Simulation summary

## fcc Ca, at a pressure of 0.5 GPa
r²SCAN results
electrical resistivity at 300 K: 6.3 μΩ·cm
expt.: Ca (Fm-3m) at ambient pressure: resistivity = 3.36 μΩ cm (polycrystal, 293 K, handbook value)

## AsMo2Sb in P-6m2
PBEsol results
density: 9.257 g/cm^3
mean nearest-neighbour distance: 2.582 Å
unit-cell parameter a: 3.392 Å
unit-cell parameter c: 6.995 Å
⟨d⟩ from the Sb site to its 6 NNs: 2.719 Å

## zinc-blende SiGe in F-43m, at 1.5 GPa
Tersoff (force field) results
volume per atom: 20.9 Å^3/atom

## Al2NP in P-4m2
PBEsol results
remark: doubtful
density of states within about 0.2 eV of the Fermi energy: 0.097 states/eV per atom

## TiP-type ZrAs in P63/mmc, -1% biaxial strain in the (0001) plane
WC results
density of states within about 0.2 eV of the Fermi energy: 0.294 states/eV per atom
energy difference ΔE with respect to the unstrained lattice: 2.267 meV/atom
direction-averaged in-plane stress σ_ip (positive for tension): -1.837 GPa

## SiTa3 in Pm-3n, using the V3Si cell parameters
PBEsol results
mean nearest-neighbour distance: 2.393 Å
⟨d⟩ from the Ta site to its 14 NNs: 2.702 Å

## sphalerite TeZn, +3% axial strain in the [111] direction
GLLB-SC results
computed lowest direct band-gap energy E_dir: 1.855 eV
expt.: unstrained TeZn (sphalerite, F-43m): band gap = 2.2 eV

## wurtzite ZnS in P63mc, +2.4% uniaxial strain along [0001]
GW (G0W0@PBE) results
computed lowest direct band-gap energy E_dir: 3.282 eV
expt.: unstrained ZnS (2H, P63mc): band gap = 3.91 eV (2 K, gap at Gamma)

## rock-salt CTi
PBEsol results
λ_e-ph: 0.194
mean free path of electrons at 300 K: 22.20 nm

## CTa in P-62m
PBEsol results
density of states within about 0.2 eV of the Fermi energy: 0.588 states/eV per atom
orientationally averaged unscreened plasma frequency: 3.023 eV
basal-plane Drude plasma energy ħω_p: 2.887 eV
free-carrier plasma energy in the c direction: 3.277 eV
mean ρ_0 × λ over crystal directions: 14.47 10⁻¹⁶ Ω m²
ρ_0λ within the basal plane: 17.18 10⁻¹⁶ Ω m²
expt.: CTa (Fm-3m): plasma energy = 7.9 eV (fit to optical phase data)

## HfSnTe4 in I-4
PET-OMAD-S (machine-learned potential) results
bulk modulus K: 14 GPa

## As2CdO6 in P-31m
LDA results
computed band gap: 1.92 eV

## zircon LuO4V
PBEsol results
density: 6.320 g/cm^3
mean nearest-neighbour distance: 1.798 Å
unit-cell parameter a: 7.017 Å
unit-cell parameter c: 6.187 Å
V–neighbour distance averaged over the 4 closest atoms: 1.709 Å
expt.: density = 6.23 g/cm³ (zircon type), a = 7.024, c = 6.232 Å (zircon type)

## Mg2SiO4 in Fd-3m, +2.4% uniaxial strain along [001]
PET-OMAD-S (machine-learned potential) results
Tr(κ_L)/3 at 300 K: 25.70 W m⁻¹ K⁻¹
κ_lat ⊥ c at 300 K: 27.44 W m⁻¹ K⁻¹
c-axis phonon thermal conductivity κ_ph at T = 300 K: 22.24 W m⁻¹ K⁻¹
average lattice thermal conductivity of the isotopically pure crystal at 300 K: 26.36 W m⁻¹ K⁻¹
expt.: unstrained Mg2SiO4 (forsterite, Pnma): thermal conductivity = 3.46 W/(m K) (ceramic), thermal conductivity = 3.35 W/(m K) (298 K, substrate ceramic), thermal conductivity = 3.3 W/(m K) (ceramic)

## NiRhAl2 in P4/mmm, on the lattice of TiRhAl2
PBE results
density of states within about 0.2 eV of the Fermi energy: 0.368 states/eV per atom
average v_F: 7.238 10⁵ m/s
largest single-site spin moment (m_max): 0.000 μ_B

## Ca2IP in R-3m, -2.4% (11-20) biaxial strain
PBEsol results
computed band gap: 1.29 eV